According to DFT-PBEsol, Li2BeGe in R3m has a cell volume per atom of 13.7 Å³/atom.

At the HSE06+D3 level, InTeI in Pca2₁, No. 29 shows a cell volume per atom of 37.5 Å³/atom. Measurements on InTeI (P21/c) find a volume of 38.96 Å³/atom (diffraction).

According to DFT (r2SCAN), Ba₂PtH₂S in P6̄m2, No. 187 has a cell volume per atom of 24.2 Å³/atom.

According to r²SCAN+rVV10, Ca₃SbAs in R3̄, No. 148 has a cell volume per atom of 33.7 Å³/atom.